First-principles data

Task: estimate the PBEsol result for hexagonal SrPdSb (P-6m2).
Answer: average DOS within approximately ±0.2 eV of the Fermi level 0.510 states/eV per atom, average Fermi velocity 5.864 10⁵ m/s, intraband plasma frequency ωp (isotropic average) 4.637 eV, bare in-plane plasma frequency ωp,ab 5.158 eV, intraband plasma frequency ωp (E ∥ c) 3.360 eV and bulk resistivity × MFP, directional mean 15.70 10⁻¹⁶ Ω m²

Q: What does SevenNet-0 (machine-learned potential) give for tetragonal W4VRu (P4/mmm)?
A: The atomic volume is 15.5 Å3/atom.

Q: What does r2SCAN give for CsRb3H4Se4 (P1)?
A: The theoretical bandgap is 3.14 eV.

Q: What does PET-OMat-S (machine-learned potential) give for tetragonal CuAgMnSiTe4 (I-4)?
A: The ΔEf is -0.09 eV atom⁻¹.

Q: What does HSE06 give for FeB-type MnB (Pnma) (remark: doubtful)?
A: The lowest ω_opt(Γ) (< 0 if imaginary) is 210.1 cm⁻¹.

Q: What does PBEsol give for orthorhombic MnWB4 (Immm)?
A: The magnetic moment per atom is 0.45 μ_B/atom.

Q: What does PET-OMat-S (machine-learned potential) give for tetragonal La2ScZn (P4mm)?
A: The atomic volume is 27.7 Å3/atom.

Task: estimate the HLE17 result for tetragonal ordered Ta0.5Nb0.5CoSi0.75Ge0.25 (I-42m) (remark: doubtful).
Answer: hole conductivity effective mass (directional harmonic mean) 0.549 m₀

Task: estimate the r2SCAN result for hexagonal close-packed Mn.
Answer: bulk elastic modulus 310 GPa
When Mn (α, I-43m) is measured, the bulk modulus is 120 GPa.

Q: What does LDA give for triclinic Sr2ZnAlIn2 (P1)?
A: The atomic volume is 24.9 Å3/atom.

Q: What does HSE03+SOC give for orthorhombic BaZnGa (Imm2) (constrained to the SrZnGa lattice)?
A: The theoretical bandgap is 0.00 eV.

Task: estimate the rVV10 result for monoclinic Cu2VTeS3 (Cm) ((001)-plane biaxial strain: +1.5%, cell clamped out of plane) (remark: without LO-TO splitting).
Answer: top zone-centre optical mode 443 cm⁻¹

Task: estimate the LDA result for monoclinic Ba2LaNbO6 (C2/m) (+2% uniaxial strain parallel to [100]).
Answer: theoretical bandgap 3.09 eV

Q: What does HSE06 give for LaGaTeSe (Pmc21)?
A: The atomic volume is 26.8 Å3/atom.

Q: What does HSE06 give for trigonal BaMg2N2 (P-3m1)?
A: The theoretical bandgap is 1.95 eV.

Q: What does r2SCAN give for orthorhombic SrIrIn2 (Cmcm)?
A: The theoretical bandgap is 0.00 eV.

Task: estimate the r2SCAN result for orthorhombic Pd5Cd (Cmmm).
Answer: lowest ω_opt(Γ) (< 0 if imaginary) 107.4 cm⁻¹

Q: What does Stillinger-Weber (force field) give for trigonal Zn2Hg4Se5Te (P3m1) (remark: without LO-TO splitting)?
A: The top zone-centre optical mode is 311 cm⁻¹.

Q: What does r2SCAN give for orthorhombic ordered InP0.25As0.25Sb0.5 (Pmm2) (under 6 GPa)?
A: The lattice parameter a is 4.317 Å, the b-axis lattice constant is 4.317 Å, the unit cell dimension c is 12.11 Å, the D_calc is 5.949 g/cm³, the average nearest-neighbor distance is 2.615 Å and the minimum first-shell distance around In is 2.532 Å.

Q: What does r2SCAN give for orthorhombic HfIrCu (Cmcm) ((010)-plane biaxial strain: +1.6%)?
A: The lattice parameter a is 4.261 Å, the b-axis lattice constant is 8.925 Å, the unit cell dimension c is 5.139 Å, the D_calc is 14.76 g/cm³, the average nearest-neighbor distance is 2.641 Å and the minimum first-shell distance around Ir is 2.642 Å.

Task: estimate the PBEsol result for monoclinic InAl2GaBAs5 (Cm) ((001)-plane biaxial strain: +3%) (remark: without LO-TO splitting).
Answer: top zone-centre optical mode 576 cm⁻¹

Q: What does GW (G0W0 from r2SCAN) give for ZnSiO3 (Ibam)?
A: The theoretical bandgap is 6.40 eV.

Q: What does r2SCAN give for wolframite-type GaTaO4 (P2/c)?
A: The lattice parameter a is 4.594 Å, the b-axis lattice constant is 5.575 Å, the unit cell dimension c is 4.966 Å, the D_calc is 8.217 g/cm³, the average nearest-neighbor distance is 1.926 Å and the angle β between the conventional lattice vectors a and c is 90.53 °.
As measured, it has a = 4.594, b = 5.572, c = 4.968 Å (powder XRD, on the paper's own axes).

Task: estimate the r2SCAN0 result for monoclinic Cd2Sn3O8 (C2/m) (under 3 GPa).
Answer: theoretical bandgap 4.32 eV